the orthorhombic Al1 Cu2 (001) surface (space group Cmcm) (10.6 Å film) was studied in WC, where its work function φ equals 4.69 eV.

the CrB-type ScGa (100) surface (11.9 Å film) was studied in r2SCAN, where its work function φ equals 3.71 eV.

Within HSE06+D3(BJ), Al incorporated on the Ti sublattice (AlTi) in 1T-TiTe2 (1 in 9) is found to have an average DOS within approximately ±0.4 eV of the Fermi level of 0.224 states/eV per atom.

W incorporated on the Mg sublattice (WMg) (6-fold site) in trigonal Mg3 Nb6 O11 (space group P-3m1) (1 in 6) was studied in PBEsol (remark: doubtful: the moment doesn't fit the electron count, so bands are partly filled on this k-mesh), where its total magnetization of the cell equals 2.105 Bohr magnetons and its maximum local spin moment equals 0.787 Bohr magnetons.

Within r2SCAN, As incorporated on the P sublattice (AsP) in monoclinic In3 N2 P1 (space group Cc) (1 in 6) is found to have a cell parameter a of 11.22 Å, a cell length b of 6.527 Å, a cell parameter along the c axis of 7.068 Å, an avg. dopant–NN distance (4 neighbors) of 2.568 Å and a volume change per atom of 0.510 %.

The (110) surface of Y4ScAu5 (space group P4/mmm) (7.4 Å film) was studied in HSE06, where its calculated electronic band gap equals 0.00 eV.

the hexagonal Ge1 Na1 P1 (10-10) surface (space group P63mc) (12.5 Å film) was studied in BEEF-vdW, where its EA equals 3.80 eV.

Within PBEsol, the orthorhombic Hf1 P1 Te1 (010) surface (space group Immm) (11.1 Å film) is found to have an E_surf of 0.49 J m⁻².

Na substituting for Mg in Mg2GaSbN4 (space group Pmn21) (1 in 8) was studied in PBEsol, where its total magnetization of the cell equals 1 Bohr magnetons and its maximum local spin moment equals 0.243 Bohr magnetons.

The (100) surface of AgCo2NiF8 (space group Cmmm) (9.9 Å film) was studied in r²SCAN+rVV10 (remark: not the ground state), where its net magnetic moment μ equals 0.75 μB per atom.

orthorhombic Co5 Fe1 (space group Cmmm) was studied in PBEsol, where its V/N equals 10.6 A^3/atom.

Within HISS, the orthorhombic Ga1 O4 Ta1 (010) surface (space group Pnc2) (11.6 Å film) is found to have a calculated electronic band gap of 5.65 eV. Experimentally, bulk Ga1 O4 Ta1 (P2/c) has a band gap of 4.61 eV (powder, diffuse reflectance).

the trigonal O6 Pt1 Sr1 Te1 (11-20) surface (space group P312) (7.9 Å film) was studied in HISS, where its calculated minimum direct band gap equals 2.852 eV.

tetragonal Cu8 Pd1 (space group I4/mmm) was studied in r2SCAN, where its cell parameter a equals 7.673 Å, its cell parameter along the c axis equals 3.626 Å, its calculated density equals 9.564 g cm⁻³, its average nearest-neighbor distance equals 2.510 Å and its minimum atomic pair distance r_min equals 2.499 Å.

The (100) surface of Ba4SbBiO (space group I4mm) (10.4 Å film) was studied in PBEsol, where its EA equals 1.85 eV.

Within r2SCAN, V4InC2Sb (space group P-6m2) is found to have a cell parameter a of 3.119 Å and a cell parameter along the c axis of 12.79 Å.

A (100)-cut slab of Ga4 La1 Ti2 (about 14 Å thick (on the ordered crystal's own axes), with Al for the outermost Ga) was studied in PBEsol, where its work function φ equals 4.26 eV.

Within PBEsol, the orthorhombic Al2 Ge1 Sn1 Sr3 (100) surface (space group Imm2) (4.3 Å film) is found to have a calculated electronic band gap of 0.00 eV.

Within PET-OMat-S (machine-learned potential), a neutral Co-on-Fe antisite (CoFe) (next to 8 Co) in monoclinic Co7 Fe5 Pt2 (space group C2/m) (28-atom cell, from the pure elements) is found to have a defect formation enthalpy ΔHf of 0.39 eV.

Within PBEsol, Li4BaSrO4 (space group C2/m) is found to have a highest phonon frequency at q = 0 for the cell used in the calculation of 562.8 1/cm.

A neutral Ti-on-Co antisite (TiCo) (next to 5 Co, 1 Ni and 7 Ti) in monoclinic Co6 Ni1 Ti5 (space group C2/m) (24-atom cell) was studied in r2SCAN, where its avg. 1NN radial relaxation around the defect (+ outward, − inward) equals 0.040 Å and its max. displacement of host atoms equals 0.247 Å.

Within LDA, the tetragonal Bi1 In1 Mg1 Sn1 (110) surface (space group P4mm) (7.3 Å film) is found to have a work function φ of 4.37 eV.

Within HSEsol, Cd incorporated on the Sc sublattice (CdSc) in cryolite-type Na3ScF6 (1 in 4) is found to have a calculated width of the largest electronic gap close to EF of 6.872 eV, a calculated gap between the highest occupied and lowest unoccupied levels of 0.560 eV, a total magnetization of the cell of 1 Bohr magnetons and a maximum local spin moment of 0.251 Bohr magnetons.

Within BEEF-vdW, Ni incorporated on the Cu sublattice (NiCu) (site 1 of 2) in enargite Cu3AsS4 (1 in 12) (remark: doubtful: it includes the strain energy of another functional's geometry) is found to have an energy of substitution of 0.29 eV.